Calculated properties

Calculations on monoclinic niobium pentoxide (Nb2O5) [P21/m] with PBE0+D3(BJ)-ATM yield a calculated direct band gap of 5.103 eV. In the lab, Nb2O5 (orthorhombic, Pbam) shows a band gap of 3.5 eV. With DFT-PBEsol, we obtain for orthorhombic W3TaSi8 [Cmmm] a formation energy from the elements of -0.46 eV per atom. With DFT (LDA), we obtain for rhombohedral In3ScB3 [R3m] (remark: doubtful: it includes the strain energy of another functional's geometry) a formation energy from the elements of 0.48 eV per atom. With SevenNet-l3i5 (machine-learned potential), we obtain for ZrPbSi2Ge4 [Pm] (remark: doubtful: it relaxed to a cell whose proportions differ from the given one's by over 8%) a bulk modulus of 52 GPa. With DFT (r2SCAN), we obtain for orthorhombic MnScGe2O7 [Cmme] a largest single-site spin moment (m_max) of 3.720 μB. With DFT (LDA), we obtain for CsPt2Se3 [R-3m] (+1% biaxial strain in the (0001) plane) an E_strain of 1.423 meV/atom and a ⟨σ∥⟩ (tension positive) of 0.863 GPa. With DFT-PBEsol, we obtain for CaLa2CrO6 [R-3] a unit-cell parameter a of 5.783 Å, a unit-cell edge length c of 13.39 Å, a mass density of 5.985 g/cm3 and a ⟨dNN⟩ of 2.039 Å. Calculations on monoclinic Cu3AuGe4 [P2/m] (-3% [100] uniaxial strain) with PET-OMat-S (machine-learned potential) yield a volume of 16.9 A^3/atom. With DFT-PBEsol, we obtain for tetragonal SnZrBa2O6 [P4/mmm] a volume of 14.3 A^3/atom. With DFT-PBEsol, we obtain for a nanosheet of germanium selenide (GeSe) (biaxial strain ε∥ = -1.5%) a calculated direct band gap of 0.908 eV. With DFT-PBEsol, we obtain for BaCaPd4Sb4 [I4/mmm] a calculated bandgap of 0.00 eV. Calculations on trigonal AlInP2 [P3m1] (-0.5% (0001) biaxial strain) with CHGNet 0.3.0+D3(BJ) (machine-learned potential) yield a volume of 22.2 A^3/atom. Calculations on orthorhombic GaZrSrSb [Amm2] (+2% [100] uniaxial strain) with DFT-PBE yield a calculated bandgap of 0.00 eV. Calculations on rhombohedral PdPtSi4 [R-3m] with PET-OMat-S (machine-learned potential) yield a Voigt–Reuss–Hill shear modulus of 30.13 GPa, a Hill-averaged Young's modulus of 84.30 GPa, a single-crystal elastic constant C11 of 223.4 GPa, a single-crystal elastic constant C12 of 148.2 GPa, a single-crystal elastic constant C13 of 92.20 GPa and a single-crystal elastic constant C33 of 171.6 GPa. Calculations on zinc-blende SiGe with DFT (r2SCAN) yield a unit-cell parameter a of 5.558 Å, a mass density of 3.895 g/cm3, a ⟨dNN⟩ of 2.407 Å and a shortest interatomic distance involving Si of 2.407 Å. Calculations on orthorhombic PbSn2Si5 [Cmm2] with DFT-PBEsol yield a formation energy from the elements of 0.23 eV per atom. Calculations on hexagonal lanthanum oxide with DFT-PBEsol (remark: without LO-TO splitting) yield a highest Γ-point phonon frequency of 439 cm-1. Experimentally, it has a highest zone-centre phonon of 408 cm⁻¹ (single crystal, Raman spectroscopy). With DFT (r2SCAN), we obtain for B20 manganese monosilicide (-0.8% [111] uniaxial strain) a calculated bandgap of 0.00 eV. In experiments on unstrained MnSi (P213), the band gap is 0 eV (a metal, no gap). Calculations on a sheet of WSSe with WC (remark: doubtful) yield an electron affinity χ of 4.01 eV. Calculations on CaMoTe2Cl [I-4m2] with PET-OMat-S (machine-learned potential) (remark: doubtful: it relaxed to a cell whose proportions differ from the given one's by over 8%) yield a lowest Γ-point phonon frequency excluding acoustic modes (imaginary reported as negative) of 10.10 cm-1. Calculations on Cu3Au-type Pt3Sc with DFT-PBE yield a near-Fermi-level density of states (DOS, window half-width ≈ 0.4 eV) of 0.609 states/eV per atom. With DFT-PBE, we obtain for cubic scandium nitride (ScN) [Fm-3m] a volume of 11.5 A^3/atom. Measurements on it find a volume of 10.94 Å³/atom (diffraction). Calculations on trigonal Ga4TeSe2S [P3m1] with PBE+D3(BJ) yield a formation energy from the elements of -0.50 eV per atom. Calculations on PbSi4C5 [R3m] (-3.6% biaxial strain in the (0001) plane) with GFN1-xTB (tight binding) yield a lowest Γ-point phonon frequency excluding acoustic modes (imaginary reported as negative) of 79.38 cm-1. Calculations on alpha-Si3N4 [P31c] (+5.4% shear strain between [0001] and [1-100]) with GFN1-xTB (tight binding) yield an E_strain of 8.535 meV/atom and a shear component of the stress tensor of 4.426 GPa. With MACE-MPA-0 (machine-learned potential), we obtain for tetragonal AgZnPt2 [P4/mmm] (-2% (001) biaxial strain) (remark: without LO-TO splitting) a highest Γ-point phonon frequency of 181 cm-1. Calculations on Ni4In7Sb [R3m] (+2.4% biaxial strain in the (0001) plane, other dimensions held) with DFT-PBE yield a calculated bandgap of 0.00 eV. Calculations on Li2InFeO4 [I-4m2] with DFT (LDA) yield a magnetic moment per atom of 0.33 μ_B/atom. With RPBE, we obtain for a sheet of ZrSnSe4 (+1% biaxial strain in its plane) a work function of 5.78 eV. Calculations on orthorhombic MnCu3 [Pmmm] (-3% (001) biaxial strain) with DFT-PBEsol yield a unit-cell parameter a of 2.430 Å, a cell length b of 3.565 Å, a unit-cell edge length c of 5.258 Å, a mass density of 8.953 g/cm3, a ⟨dNN⟩ of 2.430 Å and a distance from manganese to the closest atom in its first coordination shell of 2.430 Å. Calculations on trigonal Al2GaN3 [P3m1] (+3% shear deformation between [11-20] and [1-100]) with PET-OMat-S+D3(BJ) (machine-learned potential) yield an E_strain of 4.186 meV/atom and a shear component of the stress tensor of 4.102 GPa. With DFT-PBEsol, we obtain for hexagonal Nb2Ta4C3N3 [P-62m] a volume of 10.9 A^3/atom.